First-principles data

A15 Mo3Sn (space group Pm-3n), Au substituting for Mo, 1 in 24 by vdW-DF2 => energy of substitution 1.63 eV
(11-20)-oriented trigonal Cs₃RbNa₂As₂ surface (space group P3m1), 8.1 Å thin film by WC => theoretical band-gap energy 0.00 eV
tetragonal TiTaNb (space group I4mm) by r²SCAN-L (remark: doubtful: it includes the strain energy of another functional's geometry) => E_f 0.06 eV atom⁻¹
orthorhombic Mn₅B₃ (space group Fmmm) by PBEsol+DMFT => largest persistent d-electron local moment in the paramagnet 1.126 Bohr magnetons, maximum instantaneous local moment of a d shell 2.242 Bohr magnetons
trigonal HgZn₂SeTe₂ (space group P3m1) by PBEsol => theoretical gap between the highest occupied and lowest unoccupied levels 0.000 eV
orthorhombic Cd₃HgS₄ (space group Pmn2₁) by HSE06 => E_f -0.61 eV atom⁻¹
(111)-oriented cubic Y₂FeGa₆ surface (space group Fm-3m), 19.8 Å thin film by r²SCAN => magnetization M 0.26 μB/atom
tetragonal Hf₂CrSi₂ (space group P4/mbm), copper replacing chromium (Cu(Cr)), 1 out of 6 by PET-OMat-S (machine-learned potential) => energy of substitution 0.08 eV
monoclinic In₂AsSb (space group Pm) by HISS => theoretical largest eigenvalue gap in the neighborhood of the Fermi level 0.312 eV, theoretical gap between the highest occupied and lowest unoccupied levels 0.312 eV [lab value: InAs0.50Sb0.50 (alloy, zinc blende, F-43m): band gap = 0.11 eV (film, 5 K, magneto-infrared transmission)]
LaAgOSe (space group P4/nmm), (100) surface, 10.2 Å film by r²SCAN+D4 => valence band maximum below the vacuum level 3.79 eV
tetragonal YRhAl₅ (space group P4/mmm) by r²SCAN => a-axis length 4.272 Å, cell length c 6.888 Å
monoclinic Zr₇C₃N₄ (space group Cm), fluorine replacing nitrogen (F(N)) (site 2 of 4), 1 out of 12 by N12 => average DOS within approximately ±0.4 eV of the Fermi level 0.259 states/eV per atom
(100)-oriented orthorhombic WMo₂Ge₆ surface (space group Fmmm), 7.0 Å thin film by MACE-MPA-0 (machine-learned potential) => surface energy σ 1.30 J m-2
rhombohedral thallium trichlorostannate (TlSnCl₃) (space group R3c) by r²SCAN => theoretical largest eigenvalue gap in the neighborhood of the Fermi level 3.094 eV, theoretical gap between the highest occupied and lowest unoccupied levels 3.094 eV
tetragonal Ca₂Au₄AgGa₃ (space group P-4m2), neutral gallium self-interstitial (Gaᵢ), 30 atoms per supercell by r²SCAN => maximum host-atom displacement 1.493 Å
orthorhombic Y₂IrNi (space group Amm2) by TM => average DOS within approximately ±0.2 eV of the Fermi level 0.687 states/eV per atom, average band velocity magnitude at E_F 3.609 10⁵ m/s
tetragonal TiPtNiZn (space group I-4m2) by LDA (remark: doubtful: the average over energy may be far from the value at the Fermi level itself, and can even change the other way) => average DOS within approximately ±0.2 eV of the Fermi level 0.664 states/eV per atom
tetragonal In₅PAs₂Sb₂ (space group I-4m2) by PBEsol => C44 31.08 GPa, VRH Poisson's ratio 0.302, Vickers hardness (empirical model) 3.584 GPa, polycrystalline longitudinal elastic wave velocity v_l 3.889 km s⁻¹, v_t (polycrystal) 2.073 km s⁻¹, θ_D from the mean sound velocity 221.9 K
(110)-oriented tetragonal V₅MnFe₄ surface (space group P4/mmm), 4.0 Å thin film by r²SCAN (remark: doubtful) => average DOS within approximately ±0.2 eV of the Fermi level 0.779 states/eV per atom, spin polarization near E_F -23.58 %, highest spin moment of any atom 3.387 Bohr magnetons
orthorhombic Mg₂SnGeN₄ (space group Pmn2₁), gold replacing magnesium (Au(Mg)), 1 out of 8 by HSE06 => theoretical gap between the highest occupied and lowest unoccupied levels 1.123 eV, total spin moment m_s of the cell 1 Bohr magnetons, highest spin moment of any atom 0.333 Bohr magnetons
cubic Li₂MgIn (space group Fm-3m) by AM05 => average DOS within approximately ±0.4 eV of the Fermi level 0.296 states/eV per atom
(100)-oriented tetragonal CaNi₂Cu₄ surface (space group I4/mmm), 9.3 Å thin film by HSE12 (remark: doubtful: it includes the strain energy of another functional's geometry) => surface energy σ 1.16 J m-2
monoclinic Ag₂CdGeSeTe₃ (space group Cm) by SevenNet-0 (machine-learned potential) => E_f -0.23 eV atom⁻¹
orthorhombic magnesium aluminium oxide (MgAl₂O₄) (space group Cmcm) by r²SCAN+rVV10 => theoretical largest eigenvalue gap in the neighborhood of the Fermi level 6.162 eV, theoretical gap between the highest occupied and lowest unoccupied levels 6.162 eV